At the PET-MAD-S 1.6 (machine-learned potential) level, Nb2Ti in Cmmm shows a softest optical mode frequency at q = 0 (negative if unstable) of 58.34 cm^-1.
According to r2SCAN+rVV10, MoNbSeTe3 in P3m1 (+1.5% biaxial strain in the (0001) plane) has a spin polarization near the Fermi level of -55.78 %, a largest local magnetic moment (spin contribution) of 0.598 μ_B, a strain energy per atom of 5.428 meV atom⁻¹ and a mean in-plane normal stress in the tension-positive convention of 2.204 GPa.
At the DFT-PBEsol level, A15 SiV3 shows a volume of 12.6 Å³/atom. Experimentally, it has a volume of 13.03 Å³/atom (diffraction).
At the DFT-HSE06 level, F2Se2Sr2Zn in P-4m2 (on the lattice of Sr2ZnTe2F2) shows an avg. NN distance rNN of 2.585 Å and a mean distance between the selenium site and the 2 closest atoms of 2.619 Å.
At the PBEsol+D3(BJ) level, BrClLi2 in R-3m shows a volume of 17.2 Å³/atom.
At the DFT (LDA) level, AlGaN2 in R-3m (+1.5% uniaxial strain along [0001]) shows a theoretical bandgap energy of 1.72 eV.
At the AM05+U level, InNi4Y in F-43m shows a D(E) averaged from about 0.2 eV below to about 0.2 eV above EF of 0.689 states/eV per atom.
At the DFT-r2SCAN level, La2Pd2GeAs in P-6m2 (at 4 GPa) (remark: without LO-TO splitting) shows a maximum zone-center phonon frequency (no LO-TO splitting) of 222 cm^-1.
At the PET-OMAD-S (machine-learned potential) level, AlSiTi in P-62m shows a bulk modulus K of 130 GPa.
At the BEEF-vdW level, Rh2Ti in Cmmm shows a volume of 14.7 Å³/atom.
According to r2SCAN+rVV10, Sr2MnI6 in P-31m (remark: doubtful) has a directionally averaged hole effective mass (harmonic mean) of 1.298 m_e.
At the DFT-HSE06 level, Ga2Sb in P63/mmc (+2.4% uniaxial strain along [0001], other dimensions held) (remark: without LO-TO splitting) shows a maximum zone-center phonon frequency (no LO-TO splitting) of 131 cm^-1.